Calculated properties

formula, space group, case, theory, remark, result, experiment
ordered Mg0.5Zn0.5Se, Pmc21, -, PET-OMAD-S (machine-learned potential), without LO-TO splitting, highest-frequency Γ mode without LO–TO splitting 287 1/cm, -
AuPTe, Cm, -, r2SCAN, doubtful: it relaxed to a cell whose proportions differ from the given one's by over 8%, mean density of states in a window of roughly ±0.2 eV centred on EF 0.234 states/eV per atom; average electron speed at the Fermi level 6.452 10⁵ m/s, -
LaPtSn2Si, I4mm, -, PET-OMat-S (machine-learned potential), -, K0 85 GPa, -
Hg2RhAl3, R-3m, at 10 gigapascals, HSEsol, -, mean density of states in a window of roughly ±0.2 eV centred on EF 0.196 states/eV per atom, -
La2HfRh4Ge3, P-4m2, "under biaxial strain of +2% in the (100) plane, other dimensions fixed", r2SCAN, -, mean nearest-neighbor separation 2.701 angstrom; shortest Hf nearest-neighbour distance 2.645 angstrom; maximum first-shell bond length around hafnium 2.668 angstrom, -
Ni6CoSi7, P4/mmm, (100) in-plane biaxial strain of -1.5%, PBEsol, doubtful, energy difference ΔE with respect to the unstrained lattice 1.365 meV per atom, -
HfCrAu6, P4/mmm, -, r²SCAN-L, not the ground state, computed VBM–CBM gap 0.00 eV, -
α′-Ag3In, Pm-3m, "ε_[110] = +2.4%, uniaxial", PBEsol, -, average volume per atom 17.8 Å^3/atom, unstrained Ag3In (Pm-3m): volume = 17.79 Å³/atom (diffraction)
Hf2WNi4Ge4, Immm, -, r2SCAN, -, mean density of states in a window of roughly ±0.4 eV centred on EF 0.564 states/eV per atom, -
Rh5AgP, P4/mmm, -, PET-OMat-S (machine-learned potential), -, enthalpy of formation -0.09 eV/atom, -
Cs3NbSe2Te2, Fmm2, -, optB88-vdW, -, directional harmonic mean hole mass ⟨1/mh*⟩⁻¹ 1.192 m0, -
La2CoAg, R-3m, -, PET-OMat-S (machine-learned potential), -, enthalpy of formation -0.12 eV/atom, -
VTe2 (vanadium ditelluride), P63mc, -, r²SCAN+rVV10, -, computed VBM–CBM gap 0.00 eV, -
CoNiFe6, Cmmm, +6.75% shear deformation between [010] and [100], r2SCAN, -, net spin moment 2.34 μB/atom, -
ZrTaNi4Te6, Pm, -, OFR2, doubtful: it includes the strain energy of another functional's geometry, enthalpy of formation -0.47 eV/atom, -
LuAu3As2, C2/m, at 2.5 gigapascals, PBEsol, -, maximum first-shell bond length around lutetium 3.467 angstrom; volumetric strain -2.804 %, -
VNb3C2N2, P3m1, -, MACE-MPA-0 (machine-learned potential), -, average volume per atom 10.8 Å^3/atom, -
Ag5Zn3, P4/mmm, -, PET-MAD-S 1.6 (machine-learned potential), -, second-order elastic constant C44 38.43 GPa; Poisson's ratio (Hill) 0.355; aggregate compressional wave velocity VP 3.575 km s⁻¹; transverse wave speed cT in a polycrystalline solid 1.696 km s⁻¹; Debye temperature from elastic wave velocities 224.7 K, -
stibivanite-2M (Sb2VO5), -, alternating spin-up and spin-down (001) planes, LAK, doubtful: it includes the strain energy of another functional's geometry, total energy referenced to the ferromagnetically initialised calculation 0.17 meV per V atom, -
Cs4RbKP2, P-62m, -, PET-OMat-S (machine-learned potential), -, wavenumber of the lowest-lying optical phonon at the Brillouin zone centre (negative if imaginary) 21.76 1/cm, -
YRu, Pm-3m, "ε_[111] = -0.75%, uniaxial", WC, -, average volume per atom 19.0 Å^3/atom, -
CeAu2Si2, I4/mmm, -, PBEsol, -, mass density 10.64 g/cm³; mean nearest-neighbor separation 2.584 angstrom; unit-cell parameter a 4.262 angstrom; c lattice constant 10.14 angstrom; Au-site bond length averaged over the 4 nearest neighbours 2.540 angstrom, "a = 4.301, c = 10.212 Å (diffraction)"
C5H5FBrN, P21/m, at 1.5 GPa, LDA, doubtful, electron effective mass m* 2.14 m0, -
TaMo7, P4/mmm, -1.6% uniaxial strain along [110], r2SCAN, -, energy difference ΔE with respect to the unstrained lattice 5.501 meV per atom; applied uniaxial stress (σ > 0 for tension) -6.789 GPa, -